Computed values

- LaPd2Si3 in P6/mmm: r2SCAN lowest zone-center optical phonon frequency (negative if imaginary) 36.95 1/cm
- Al4TeSe2S, two-dimensional crystal: PBEsol (remark: without LO-TO splitting) ω_max(Γ) 455 1/cm
- K5AuPBi in P63mc, #186: HSE06@PBE calculated bandgap 1.10 eV
- beta-Si3N4: r2SCAN atomic volume 10.4 Å³ per atom [experiment: volume 10.40 Å³/atom (295 K, diffraction)]
- ordered Sn0.75Si0.25 in P3m1, #156, uniaxial strain ε = -1.5% along [0001]: LDA calculated bandgap 0.00 eV
- MnCo6Pt in P4/mmm, #123, biaxially strained by +1.5% in the (100) plane, cell otherwise fixed: PBEsol ⟨d_NN⟩ 2.491 Å, shortest center-to-vertex distance in the Co coordination polyhedron 2.479 Å, first-shell Co bond distance (max.) 2.574 Å
- Hf2N2O in Cmc21: r2SCAN ΔE_f -2.22 eV/atom
- Pd2Ni3 in I4/mmm, #139: SevenNet-0 (machine-learned potential) (remark: doubtful: it relaxed to a cell whose proportions differ from the given one's by over 8%) atomic volume 12.8 Å³ per atom